Simulation summary

TaCr7 (I4/mmm); AM05; E_f: 0.1 eV atom⁻¹
tetragonal Hf2ZrIn (P4/mmm); revTPSS (remark: doubtful: it includes the strain energy of another functional's geometry); E_f: -0.1 eV atom⁻¹
trigonal Ge2TeSe3 (P-3m1); rVV10; E_f: 0.0 eV atom⁻¹
cubic LaAuCu4 (F-43m); r2SCAN; E_f: -0.3 eV atom⁻¹
lithium niobate-type MgTiO3; SCAN; E_f: -3.3 eV atom⁻¹; vs lab value: MgTiO3 (R-3): formation enthalpy = -1572 kJ/mol (powder, 298 K, quoted from thermochemical tables)
chalcopyrite CdSnSb2; HSE06; E_f: -0.1 eV atom⁻¹
hexagonal Sr2Ge3Al (P-6m2); r2SCAN+SOC; E_f: -0.5 eV atom⁻¹
tetragonal WSn2 (I4/mcm); PET-OMAD-S (machine-learned potential); E_f: 0.2 eV atom⁻¹
cubic Si7Ge (P-43m); TPSS (remark: doubtful: it includes the strain energy of another functional's geometry); E_f: 0.0 eV atom⁻¹
triclinic GaB4As2P2Sb (P1); r2SCAN; E_f: -0.1 eV atom⁻¹
tetragonal GaAlNAs (P-4m2); optB88-vdW (remark: doubtful: it includes the strain energy of another functional's geometry); E_f: -0.5 eV atom⁻¹
cubic Mg6TiO8 (Fm-3m); HSE06; E_f: -2.9 eV atom⁻¹
tetragonal KSrTi2O6 (P4/mmm); SevenNet-0 (machine-learned potential); E_f: -2.7 eV atom⁻¹
tetragonal HgTe (P42/mnm); MACE-MPA-0 (machine-learned potential); E_f: -0.2 eV atom⁻¹; vs lab value: HgTe (F-43m): formation enthalpy = -33.9 kJ/mol (298 K)
Ca2ScNbO6 (Fm-3m); rev-vdW-DF2 (remark: doubtful: it includes the strain energy of another functional's geometry); E_f: -3.3 eV atom⁻¹
monoclinic Mg2ScPd2 (C2/m); PET-OMAD-S (machine-learned potential); E_f: -0.6 eV atom⁻¹
triclinic AlPOS3 (P1); PBEsol; E_f: -1.1 eV atom⁻¹
antifluorite Na2S; r2SCAN+D3(BJ) (remark: doubtful: it includes the strain energy of another functional's geometry); E_f: -1.3 eV atom⁻¹; vs lab value: formation enthalpy = -365 kJ/mol, or -1.26 eV/atom (298 K, thermochemical tables)
tetragonal TiIr2Cu (P4/mmm); PBEsol; E_f: -0.5 eV atom⁻¹
tetragonal Rh4Ni (I4/m); HSE06; E_f: 0.1 eV atom⁻¹
tetragonal MgSc2Pd3 (P4/mmm); PBEsol; E_f: -0.8 eV atom⁻¹
ZnGa2O4 (Imma); r2SCAN; E_f: -2.0 eV atom⁻¹
tetragonal CuBS2 (I-42d); LDA (remark: doubtful: it includes the strain energy of another functional's geometry); E_f: -0.5 eV atom⁻¹
tetragonal VNi2Si3 (P-4m2); r2SCAN; E_f: -0.3 eV atom⁻¹
tetragonal Na2Mg2AsSb (P4mm); PBEsol; E_f: -0.6 eV atom⁻¹
tetragonal Ti2PdCoZn2In2 (P-4m2); PBEsol; E_f: -0.3 eV atom⁻¹
monoclinic Zn2GaAl (C2/m); LDA; E_f: 0.0 eV atom⁻¹
tetragonal MgScNi (I4mm); PBEsol; E_f: -0.2 eV atom⁻¹
tetragonal CdAu2Zn (P4/mmm); r2SCAN; E_f: -0.2 eV atom⁻¹
tetragonal RuNi3Ge2 (P4mm); r2SCAN; E_f: -0.2 eV atom⁻¹
rhombohedral Cs4KH5 (R-3m); PET-OMAD-S (machine-learned potential); E_f: -0.2 eV atom⁻¹
hexagonal V4GaGeC2 (P-6m2); AM05; E_f: -0.6 eV atom⁻¹